[PET-MAD-S 1.6 (machine-learned potential)] Mo2Ta2W(100) slab (C2/m), 19.6 Å film: surface energy per unit area = 3.01 J/m²
[MACE-MPA-0 (machine-learned potential)] FeNiSn2 (P6/mmm): B0 = 105 GPa
[PET-MAD-S 1.6 (machine-learned potential)] Ga2NaZn2(100) slab (I4/mmm), 7.9 Å film: surface energy per unit area = 0.75 J/m²
[GGA-PBE] ordered CdTe0.75Se0.25 (P63mc): excess enthalpy over a mechanical mixture of P63mc CdTe and P63mc CdSe = 6.554 meV per atom
[GGA-PBEsol] C2HfSi (R3m) (remark: doubtful): orientationally averaged effective hole mass (harmonic average) = 1.130 m_0
[GGA-PBEsol] delta′-NNb(10-10) slab, 10.3 Å film: workfunction = 3.76 eV [measured: NNb (phase not stated): work function = 3.92 eV]
[r²SCAN] ordered Sc0.75In0.25N (R-3m): calculated energy band gap = 1.04 eV
[r²SCAN] L12 Ni3Ti(111) slab (Pm-3m), 8.2 Å film (remark: doubtful): density of states within about 0.2 eV of the Fermi energy = 0.917 states/eV per atom
[PBE0@PBE] SnGeSi2O8 (C2), neutral O vacancy (site 3 of 4), 24-atom cell: calculated largest energy gap near the Fermi level = 5.964 eV, calculated energy gap between occupied and unoccupied states = 5.964 eV
[GGA-PBEsol] Al2As3Ga, (100) surface slab, about 10 Å thick ({110} on the underlying cubic axes): calculated energy band gap = 0.78 eV
[PET-MAD-S 1.6 (machine-learned potential)] GePdPtSi (Pmn21): lowest zone-center optical phonon frequency (negative if imaginary) = 62.10 cm⁻¹
[GGA-PBEsol] α-GeTe(11-20) slab, 8.4 Å film (remark: doubtful: it includes the strain energy of another functional's geometry): surface energy per unit area = 0.35 J/m²
[r²SCAN] Al2As3In(11-20) slab (P3m1), 8.2 Å film: EA = 3.97 eV
[GGA-PBE] AsGa2N(11-20) slab (P3m1), 5.4 Å film: surface energy per unit area = 0.29 J/m²
[GGA-PBEsol] IrO2 (P42/mnm), substitutional silicon on the iridium site, 1 in 8: substitution energy = -4.83 eV
[GGA-PBEsol] Se7Te2 (P1), neutral selenium vacancy (site 5 of 7), 36-atom cell: average outward relaxation of the first-neighbor shell around the defect = -0.052 Å, maximum host-atom displacement Δr_max = 0.201 Å
[MACE-MPA-0+D3(BJ) (machine-learned potential)] BiSSbTe2 (R3m), substitutional phosphorus on the sulfur site, 1 in 7: substitution energy = 1.34 eV
[GGA-PBE] NiAl5 (C2/m): density of states within about 0.2 eV of the Fermi energy = 0.385 states/eV per atom
[GGA-PBEsol] fluorite-type CoSi2(111) slab (Fm-3m), 9.2 Å film: workfunction = 5.25 eV [measured: CoSi2 (Fm-3m): work function = 4.77 eV (photoemission in ultrahigh vacuum)]
[MS2] S2W (P63/mmc), freestanding sheet, 2 layers: EA = 3.93 eV [measured: S2W (R3m): electron affinity = 3.62 eV (film, 1 layer, inverse photoemission with UPS)]
[HSE06@PBE] GaAl2P3 (Imm2), (010) surface, 17.4 Å film: calculated direct band gap = 2.428 eV
[revPBE+D3(BJ)] zinc blende AlAs(110) slab, 16.1 Å film: ionization energy = 5.27 eV [measured: AlAs (F-43m): ionisation energy = 6 eV]
[r²SCAN] Cd3SSeTe(100) slab (Imm2), 8.9 Å film: ionization energy = 5.69 eV
[GGA-PBEsol] Hf4C3N (Pm-3m), Se substituting for C, 1 in 12: density of states within about 0.4 eV of the Fermi energy = 0.192 states/eV per atom
[revPBE+D3(BJ)] InGa2Al2As5 (I-4m2), (100) surface, 4.1 Å film: ionization energy = 4.97 eV
[GGA-PBEsol] C2Hf3N (I4/mmm): density of states within about 0.2 eV of the Fermi energy = 0.196 states/eV per atom
[GGA-PBEsol] ordered Ta0.5Nb0.5(100) slab (P21/m), 11.2 Å film: density of states within about 0.2 eV of the Fermi energy = 1.276 states/eV per atom
[PET-OMAD-S (machine-learned potential)] hcp Fe (P63/mmc), (0001) surface, 7.6 Å film: surface energy per unit area = 2.78 J/m² [measured: Fe (Im-3m): mean surface energy = 2 J/m²]
[GGA-PBE] FeSe(10-10) slab (P63mc), 10.1 Å film (remark: not the ground state): net magnetization = 1.24 μ_B/atom
[GGA-PBE] zinc blende AlP(110) slab, 3.9 Å film: EA = 3.75 eV
[LDA] Cl6Rb2W (Fm-3m), neutral tungsten vacancy, 36-atom cell, from the pure elements (remark: doubtful: it includes the strain energy of another functional's geometry): formation energy E_f = 2.39 eV
[r²SCAN] ordered InP0.75As0.25 (I-42m), neutral phosphorus vacancy (site 2 of 2), 32-atom cell, from the pure elements (remark: doubtful): formation energy E_f = 2.91 eV